Ca$_2$AuGaSe$_4$ (#121)
functional: PBEsol
volume: 29 Å³ per atom

Cl (chlorine) (#64), at 1.5 GPa
functional: G0W0+BSE
binding energy of the first direct exciton: 2.538 eV
lowest bright exciton energy: 5.575 eV
index of refraction n at a wavelength of 589 nm accounting for electron-hole attraction: 1.801

C$_4$H$_5$N$_2$O$_3$P (#14)
functional: HSE06+D3(BJ)
remark: doubtful
hole eff. mass (directional harmonic avg.): 2.815 m_0

n-decane (C$_{10}$H$_{22}$), at 1 GPa
functional: rVV10
remark: doubtful
m$_e$*: 0.82 m_0

ZrMo$_2$S$_8$ (#12)
functional: HSE06
average DOS within approximately ±0.4 eV of the Fermi level: 0.065 states/eV per atom

Hf$_2$CoNi$_3$Si$_4$ (#8), +1.5% [001]/[010] shear strain
functional: PBEsol
average DOS within approximately ±0.2 eV of the Fermi level: 0.677 states/eV per atom
E$_{strained}$ − E$_{unstrained}$: 0.765 meV/atom
σ$_{shear}$: 1.239 GPa

TaMo2S3Se3 (Cm), +1.5% biaxial strain in the (001) plane
functional: r2SCAN+D3(BJ)
unit cell dimension a: 12.81 Å
lattice parameter b: 3.351 Å
cell length c: 9.798 Å
density: 6.494 g/cm^3
mean nearest-neighbour (NN) spacing: 2.463 Å
minimum first-shell coordination distance d$_{min}$ of Ta: 2.437 Å

VTe$_2$ (vanadium ditelluride) (#160), at 1 GPa
functional: r2SCAN+D3(BJ)
net spin moment: 0.3 Bohr magnetons per atom

YAsO4 (P21/c)
functional: r2SCAN
mean bond length between the Y site and its 6 nearest neighbours: 2.321 Å

In2PAs (P3m1)
functional: HSEsol
theoretical bandgap: 0.7 eV

Ir$_8$Si (#139)
functional: MN15-L
average DOS within approximately ±0.2 eV of the Fermi level: 1.129 states/eV per atom

KBi2NbS6 (C2/m)
functional: LDA
theoretical smallest valence-to-conduction band gap at the same k-point: 0.450 eV

AgAlGeS$_4$ (#82)
functional: PBEsol
volume: 22 Å³ per atom

SnTe$_2$ (tin ditelluride) (#186)
functional: r2SCAN+rVV10
unit cell dimension a: 4.158 Å
cell length c: 12.79 Å
density: 6.488 g/cm^3
mean nearest-neighbour (NN) spacing: 2.969 Å
minimum first-shell coordination distance d$_{min}$ of Sn: 2.965 Å
longest Sn–X distance (X = first-shell neighbor): 2.977 Å

FeIr$_3$ (#221)
functional: PBEsol+DMFT
largest persistent d-electron local moment in the paramagnet: 0.795 μB
largest unscreened (instantaneous) d-shell local moment: 2.043 μB
quasiparticle mass enhancement factor m*/m$_b$: 1.400

ScTiFe$_2$C (#123), with the lattice vectors of ScMnFe$_2$C
functional: OFR2
average DOS within approximately ±0.2 eV of the Fermi level: 0.820 states/eV per atom
maximum local spin moment: 0.011 μB

CdI2-type hafnium diselenide
functional: LDA
theoretical smallest valence-to-conduction band gap at the same k-point: 1.322 eV
experiment: smallest direct gap = 2.02 eV (1T, reflectivity)

Na$_2$CuBi$_3$ZrS$_8$ (#12)
functional: HSE06
density: 5.113 g/cm^3
mean nearest-neighbour (NN) spacing: 2.649 Å
unit cell dimension a: 13.64 Å
lattice parameter b: 7.953 Å
cell length c: 8.039 Å
conventional unit-cell parameter β: 126.2 deg

weberite-type Gd$_3$NbO$_7$ (#20), +3% [010]/[100] shear strain
functional: PBEsol
maximum local spin moment: 6.779 μB
E$_{strained}$ − E$_{unstrained}$: 2.592 meV/atom
σ$_{shear}$: 2.024 GPa

K$_2$BiRuO$_6$ (#225)
functional: MACE-MPA-0 (machine-learned potential)
volume: 15 Å³ per atom

Fe$_2$WCSn (#123), with the lattice vectors of Fe$_2$CrCSn
functional: rMGGAC
average DOS within approximately ±0.2 eV of the Fermi level: 0.499 states/eV per atom
spin polarisation near the Fermi level: -68.27 %
maximum local spin moment: 2.206 μB

Pd$_3$Ag$_2$Pb (#65)
functional: LDA
average DOS within approximately ±0.2 eV of the Fermi level: 0.280 states/eV per atom

C$_8$H$_6$N$_2$O$_2$S$_4$ (#2), at 1 GPa
functional: SevenNet-l3i5+D3(BJ) (machine-learned potential)
volume: 11 Å³ per atom
experiment: C8H6N2O2S4 (P-1) at ambient pressure: volume = 12.81 Å³/atom (298 K, diffraction)

SrCdS2O8 (R-3)
functional: r2SCAN
K$_0$: 65 GPa

CdZn5Se4Te2 (P31m), on the lattice of MgZn5Se4Te2
functional: r2SCANh
theoretical bandgap: 2.0 eV

NiAlCl$_6$ (#12)
functional: rev-vdW-DF2
average DOS within approximately ±0.4 eV of the Fermi level: 0.356 states/eV per atom
spin polarisation near the Fermi level: 82.08 %
maximum local spin moment: 0.676 μB

WMoCo6 (P-6m2)
functional: LAK
remark: doubtful
average DOS within approximately ±0.2 eV of the Fermi level: 0.398 states/eV per atom
spin polarisation near the Fermi level: 17.58 %
maximum local spin moment: 1.139 μB

SrSb$_4$ (#14)
functional: PBEsol
VRH shear modulus G: 6.50 GPa
isotropic Young's modulus in the Voigt–Reuss–Hill (VRH) scheme: 17.93 GPa
Voigt-Reuss-Hill Poisson ratio ν$_{VRH}$: 0.380
longitudinal sound velocity v$_l$ (polycrystalline): 2.595 km/s
polycrystalline shear wave velocity: 1.143 km/s

Ag2HgSiSe2Te2 (Pm), -2.4% uniaxial strain along [001]
functional: PBEsol
remark: doubtful: the gap is so narrow that the bands may be crossed or inverted
theoretical smallest valence-to-conduction band gap at the same k-point: 0.107 eV

Zn5S4Te (I-4)
functional: SevenNet-0 (machine-learned potential)
K$_0$: 61 GPa

Nb4P5 (I4/m), -1% biaxial strain in the (001) plane
functional: PBEsol+DMFT
largest persistent d-electron local moment in the paramagnet: 0.108 μB
largest unscreened (instantaneous) d-shell local moment: 1.719 μB
quasiparticle mass enhancement factor m*/m$_b$: 1.089

C18H16Se2 (P21/c)
functional: r2SCAN+D3(BJ)
volume: 10 Å³ per atom